Computed values

Crystal  Space group  Case  Method  Remark  Result  experiment
Ca2Cu4SiGe  P-3m1  (10-10) surface plane, 3.5 Å thick layer  PBEsol+D3  doubtful: it includes the strain energy of another functional's geometry  surface energy σ 1.65 J m-2  -
GaSI  Pmn21  -  BEEF-vdW  -  average volume per atom 32.9 A^3/atom  -
LaAgSeTe  P21/c  Te-site I, 1 out of 8  mBEEF  -  computed max. energy gap near EF 1.026 eV; computed electronic gap between occupied and empty levels 0.000 eV  -
Nb4MoSSe9  R3m  -  rVV10  -  formation energy from the elements -0.79 eV per atom  -
AlPSiS  -  neutral S antisite on the P site in a sheet, 48-atom cell, μi = μi(pure element)  vdW-DF-cx  doubtful: it includes the strain energy of another functional's geometry  E_form 0.33 eV  -
Li2PbSnS2Se2  C2  Sb substituting for S, 1 in 8  vdW-DF2  -  total spin magnetic moment of the cell 1 μB; largest local spin magnetic moment μ_spin 0.575 μB  -
silver mercury iodide (Ag2HgI4)  I-42m  -  DFT (PBEsol)  -  average volume per atom 36.1 A^3/atom  Ag2HgI4 (I-4): volume = 36.01 Å³/atom (diffraction)
Sc6SiSe5  -  thin (010)-oriented layer, approximately 12 Å thick, {110} in cubic notation, with aluminum replacing the outermost scandium  DFT (LDA)  -  near-Fermi-level density of states (DOS, window half-width ≈ 0.2 eV) 0.336 states/eV per atom  -
magnesium copper gallium sulfide (Mg2CuGaS4)  I-42m  S-site As, 1 out of 16  HISS  doubtful: the cell isn't fully relaxed  computed max. energy gap near EF 1.497 eV; computed electronic gap between occupied and empty levels 0.991 eV; total spin magnetic moment of the cell 1 μB; largest local spin magnetic moment μ_spin 0.289 μB  -
orthorhombic SiS2  -  Si-site Rh, Rh doping level: 6.25%  rVV10  -  lattice parameter a 5.432 Å; lattice constant b 9.545 Å; cell length c 5.671 Å; average distance from the dopant site to its 4 nearest neighbors 2.262 Å; per-atom volume change ΔV/V0 0.596 %  -
Ga4Al4N7P  Cm  neutral Ga monovacancy (site 2 of 4), 32-atom cell, μi = μi(pure element)  hybrid DFT (HSE06)  doubtful: it includes the strain energy of another functional's geometry  E_form 6.29 eV  -
L21 HfNi2Al  -  (110) surface plane, 4.3 Å thick layer  DFT (r2SCAN)  -  near-Fermi-level density of states (DOS, window half-width ≈ 0.2 eV) 0.895 states/eV per atom  -
nickel tantalum oxide (NiTaO4)  I41md  (100) surface plane, 9.8 Å thick layer  hybrid DFT (HSE06)  -  nearest-neighbor distance averaged over all atoms 1.874 Å; z_max − z_min of the slab's atomic positions 9.040 Å; shortest interatomic distance 1.824 Å  -
U2PtC2  I4/mmm  neutral Pt vacancy, 25-atom cell, from the pure elements  DFT (r2SCAN)  doubtful  E_form 2.76 eV  -
magnesium copper phosphide (MgCuP)  F-43m  (110) surface plane, 4.1 Å thick layer  DFT (r2SCAN)  -  VBM depth below vacuum 3.41 eV  -
Rh3NiGa2  P-3m1  -  DFT (PBEsol)  -  S-wave velocity of the polycrystalline material 2.578 km s⁻¹; θD^el 367.5 K  -
cobalt nickel antimonide (CoNi2Sb)  P4/mmm  neutral C interstitial, 32-atom cell, μi = μi(pure element)  DFT (r2SCAN)  -  E_form 0.40 eV  -
Sc5BiTe4  C2/m  -  DFT (r2SCAN)  -  lattice parameter a 7.232 Å; lattice constant b 20.90 Å; cell length c 4.181 Å  -
barium iron bismuth oxide (Ba2FeBiO6)  Fm-3m  -  DFT (PBEsol)  not the ground state  wavenumber of the lowest-lying optical phonon at the Brillouin zone centre (negative if imaginary) 56.85 1/cm  -
TiNi6Ge6  P6/mmm  (10-11) surface, 3.8 Å film  DFT (LDA)  -  net magnetic moment μ 0.00 μ_B/atom  -
Ru4Cu3O12  Im-3  -  DFT (LDA)  -  near-Fermi-level density of states (DOS, window half-width ≈ 0.4 eV) 0.726 states/eV per atom  -
MgAg2GeS4  I-4  Ge-site Ga, 1 out of 5  hybrid DFT (HSE06)  doubtful: it includes the strain energy of another functional's geometry  ΔE_sub 0.48 eV  -
gold tin antimonide (Au3Sn2Sb2)  C2/m  (110) surface plane, 4.0 Å thick layer  DFT (r2SCAN)  -  surface energy σ 0.47 J m-2  -
Ca-Mg-Ag compound CaMgAg5  I-4m2  -  hybrid DFT (HSE06)  -  near-Fermi-level density of states (DOS, window half-width ≈ 0.4 eV) 0.323 states/eV per atom  -
In6AlP5Sb2  R3m  -  DFT (LDA)  doubtful: it includes the strain energy of another functional's geometry  formation energy from the elements -0.16 eV per atom  -
indium niobium oxide (InNbO4)  P2/c  In-site Zr, 1 out of 4  DFT (r2SCAN)  doubtful: the moment doesn't fit the electron count, so bands are partly filled on this k-mesh  total spin magnetic moment of the cell 0.506 μB; largest local spin magnetic moment μ_spin 0.082 μB  -
HgGa4Sb4Se  R3m  Al substituting for Ga (site 4 of 4), 1 in 16  r2SCAN+rVV10  doubtful: it includes the strain energy of another functional's geometry  ΔE_sub -0.05 eV  -
Ti3S2SeTe3  R3  -  PET-OMat-S (machine-learned potential)  doubtful: it includes the strain energy of another functional's geometry  formation energy from the elements -0.98 eV per atom  -
La-Rh-Al compound LaRhAl5  P4/mmm  neutral La monovacancy, 28-atom cell, μi = μi(pure element)  hybrid DFT (HSE06)  doubtful: it includes the strain energy of another functional's geometry  E_form 3.63 eV  -
yttrium palladium germanide (YPd2Ge2)  I4/mmm  -  rev-vdW-DF2  -  near-Fermi-level density of states (DOS, window half-width ≈ 0.2 eV) 0.518 states/eV per atom  -
A15 Nb3Sn  -  -  vdW-DF2  -  near-Fermi-level density of states (DOS, window half-width ≈ 0.4 eV) 1.250 states/eV per atom  -
PbSe2  Pa-3  -  hybrid DFT (HSE06)  -  computed max. energy gap near EF 1.006 eV; computed electronic gap between occupied and empty levels 1.006 eV  -